When K2MnCl4Br2 (I4/mmm) is calculated with HSE06 hybrid DFT (remark: without LO-TO splitting), the top zone-centre optical mode is 358 1/cm.
We ran PET-OMat-S (machine-learned potential) on Zn2Al7 (P-31m) and found that its Voigt–Reuss–Hill shear modulus is 18.26 GPa, its E_VRH is 50.60 GPa, its elastic modulus C11 is 96.31 GPa, its elastic modulus C12 is 58.31 GPa, its elastic modulus C13 is 63.86 GPa and its elastic modulus C33 is 99.00 GPa.
We ran DFT (PBEsol) on InGaAl2O6 (R3m) (remark: doubtful) and found that its harmonic average of the effective mass of holes over crystal directions is 1.653 m₀.
When CrMo3Ru2 (R-3m) (biaxially strained by +2.4% in the (11-20) plane) is calculated with DFT (PBEsol), the average volume per atom is 14.8 Å^3/atom.
When TaPt2 (I4/mmm) is calculated with HSE06 hybrid DFT, the average volume per atom is 16.0 Å^3/atom. When TaPt2 (Cmcm) is measured, the volume is 15.90 Å³/atom (diffraction).
When 3R-AgInO2 (uniaxial [1-100] strain of -1.2%) is calculated with GW (G0W0@r2SCAN), the calculated smallest direct gap is 2.487 eV. In experiments on unstrained AgInO2 (3-layer polytype, R-3m), the smallest direct gap is 3.0 eV (powder, diffuse reflectance).
We ran PBEsol+SOC on MgDyAlPb2 (P3m1) and found that its density of electronic states g(E) within roughly 0.2 eV on either side of the Fermi level is 1.603 states/eV per atom, its largest single-site spin moment (m_max) is 4.425 μ_B and its maximum magnitude of the site-projected orbital moment is 2.895 μ_B.
We ran HSE06 hybrid DFT on BaMgPd2Zn (I-4m2) (remark: doubtful: it includes the strain energy of another functional's geometry) and found that its enthalpy of formation is -0.64 eV per atom.
We ran PET-OMAD-S (machine-learned potential) on Ga2AlB2Sb5 (R3m) and found that its bulk modulus B is 63 GPa.
When MnAu5 (Cmmm) is calculated with r2SCAN+rVV10, the net spin moment is 0.75 μ_B/atom.
When Ba3OTe2 (P-3m1) is calculated with WC, the harmonic average of the effective mass of holes over crystal directions is 0.435 m₀.
We ran HSE03 on RuNi2Cu (P-6m2) and found that its calculated band gap is 0.00 eV.
We ran MACE-MPA-0 (machine-learned potential) on CsRbH2Se2 (P1) (remark: doubtful: it relaxed to a cell whose proportions differ from the given one's by over 8%) and found that its energy of mixing ΔE_mix (reference states: CsHSe and RbHSe, both in space group P-1) is 4.733 meV/atom.
We ran r2SCAN meta-GGA on PdAu3 (Pmm2) and found that its unscreened plasma energy averaged over polarisation directions is 6.785 eV and its directionally averaged resistivity–mean free path product is 10.61 10⁻¹⁶ Ω m².
When Sc4Bi2AsTe (Cmmm) is calculated with r2SCAN meta-GGA, the calculated density is 6.626 g/cm^3, the mean nearest-neighbour distance is 2.855 Å, the cell length a is 8.313 Å, the cell parameter along the b axis is 11.71 Å, the lattice parameter c is 4.120 Å and the average distance from Bi to its 6 nearest neighbors is 2.932 Å.
We ran rVV10 on TaWSe3Te (P3m1) (remark: without LO-TO splitting) and found that its top zone-centre optical mode is 273 1/cm.